Computed values

- hexagonal W2GaC (P63/mmc, no. 194), at 3 gigapascals: PBEsol density of states within about 0.2 eV of the Fermi level 0.522 states/eV per atom
- cadmium telluride, (110) in-plane biaxial strain of +2%: PBEsol (remark: without LO-TO splitting) top optical phonon 136 cm-1; vs observed: unstrained CdTe (F-43m): highest zone-centre phonon 141 cm⁻¹ (Raman scattering)
- cubic Ru7Co (Fm-3m, no. 225): HSE06 Poisson's ratio (Hill average) 0.232, longitudinal speed of sound in a polycrystal 7.239 km/s, transverse speed of sound in a polycrystal 4.276 km/s, elastic Debye temperature 601.5 K
- RbAuSe2O8 (P-1): r2SCAN density 4.863 g/cm³, mean distance to the nearest neighbour 1.788 Å, lattice constant a 4.342 Å, lattice constant b 5.238 Å, lattice constant c 9.201 Å, mean distance from Se to its 4 nearest neighbours 1.661 Å
- cubic barium aluminum niobate (Fm-3m, no. 225): M06-SX calculated smallest direct gap 5.074 eV
- tetragonal CuHg2GaSe4 (I-4, no. 82): PBEsol+D3(BJ) (remark: doubtful: it includes the strain energy of another functional's geometry) energy of formation -0.27 eV/atom
- rhombohedral molybdenum(III) oxide (R-3c, no. 167): TASK density of states within about 0.2 eV of the Fermi level 0.130 states/eV per atom
- ZrTa2N (P4/nmm): PET-OMAD-S (machine-learned potential) energy of formation -0.96 eV/atom
- tetragonal Cd5Cu (P4/mmm, no. 123): WC density of states within about 0.2 eV of the Fermi level 0.379 states/eV per atom
- ferroelectric lithium tantalate, uniaxial ε_[0001] = +3%, ε⊥ = 0: HSE06+BSE binding energy of the lowest direct exciton 0.579 eV, refractive index at 589 nm with excitons 2.346; vs observed: unstrained LiTaO3 (R3c): refractive index 2.176 (single crystal, n0)
- tetragonal AgTlI2 (I4/mcm, no. 140), at 1 gigapascals: r2SCAN volume 33.0 Å³/atom; vs observed: AgTlI2 (I4/mcm) at ambient pressure: volume 33.30 Å³/atom (diffraction)
- CuRh3 (P4/mmm): PET-OMat-S (machine-learned potential) bulk modulus 211 GPa
- orthorhombic YGaAl2N4 (Pmm2, no. 25): PBEsol volume 12.3 Å³/atom
- tetragonal Ti3InSi2 (P4/mmm, no. 123), at the lattice parameters of Ti3InAl2: HSE06 calculated band gap 0.00 eV
- cubic calcium magnesium silicide (F-43m, no. 216): r2SCAN energy of formation -0.41 eV/atom
- orthorhombic MgZr3Au2NiAl2 (Amm2, no. 38): PBEsol (remark: without LO-TO splitting) top optical phonon 347 cm-1
- monoclinic Cu2CdSiSeTe3 (Cm, no. 8), ε_[100] = -1%, uniaxial: HSE06 lattice constant a 8.462 Å, lattice constant b 8.606 Å, lattice constant c 7.188 Å, density 5.668 g/cm³, mean distance to the nearest neighbour 2.478 Å, shortest distance from Se to its first shell of neighbours 2.317 Å
- trigonal Y3PSe2 (P-3m1, no. 164): PET-OMat-S (machine-learned potential) energy of formation -1.80 eV/atom
- monoclinic CsCuAlF6 (C2, no. 5): SevenNet-0 (machine-learned potential) (remark: without LO-TO splitting) top optical phonon 558 cm-1
- hexagonal Mo2Ru3Ni (P-6m2, no. 187), [11-20], [1-100] shear strain component = +4.5%: HISS (remark: doubtful) shear stress 4.933 GPa
- orthorhombic TiAgGa (Amm2, no. 38), at the lattice parameters of ScAgGa: PBEsol density of states within about 0.4 eV of the Fermi level 0.885 states/eV per atom, Drude plasma energy (mean over directions) 3.433 eV, resistivity times mean free path, ρλ (mean over directions) 13.46 10⁻¹⁶ Ω m²
- Pb3Hf2SnO9 (P3m1): MACE-MPA-0 (machine-learned potential) energy of formation -2.34 eV/atom
- monoclinic Bi2AsSeS (C2/m, no. 12): LDA energy of formation -0.21 eV/atom
- orthorhombic nickel monosilicide (Pmmn, no. 59): BEEF-vdW calculated band gap 0.00 eV; vs observed: NiSi (Pnma): band gap 0 eV (metallic, no gap)
- tetragonal Ga2Al3N5 (I4/mmm, no. 139), at 6 gigapascals: r2SCAN volume 8.5 Å³/atom
- trigonal MgCd3S3Se (P3m1, no. 156): WC volume 25.3 Å³/atom
- trigonal CdIr2Sn2 (P-3m1, no. 164), (0001) plane strained biaxially by +3%, remaining dimensions unchanged: CHGNet 0.3.0 (machine-learned potential) (remark: without LO-TO splitting) top optical phonon 95 cm-1
- tetragonal NiPt5Fe2 (I4/mmm, no. 139), (001) in-plane biaxial strain of -1.2%: r²SCAN+rVV10 net moment 1.22 μB/atom
- rhombohedral GdGa3O6 (R3, no. 146), ε_[0001] = +1.2%, uniaxial: MGGAC net moment 0.70 μB/atom
- tetragonal Au2AgZn (P4/mmm, no. 123): r2SCAN density 14.27 g/cm³, mean distance to the nearest neighbour 2.755 Å
- stannite Cu2ZnGeS4 (I-42m): r2SCAN calculated band gap 0.78 eV; vs observed: band gap 2.25 eV (stannite, 300 K, direct)
- Ti2NbSn (Cmcm): r2SCAN density 7.097 g/cm³, mean distance to the nearest neighbour 2.776 Å, lattice constant a 6.234 Å, lattice constant b 9.728 Å, lattice constant c 4.744 Å, mean distance from the Nb site to its 14 nearest neighbours 3.036 Å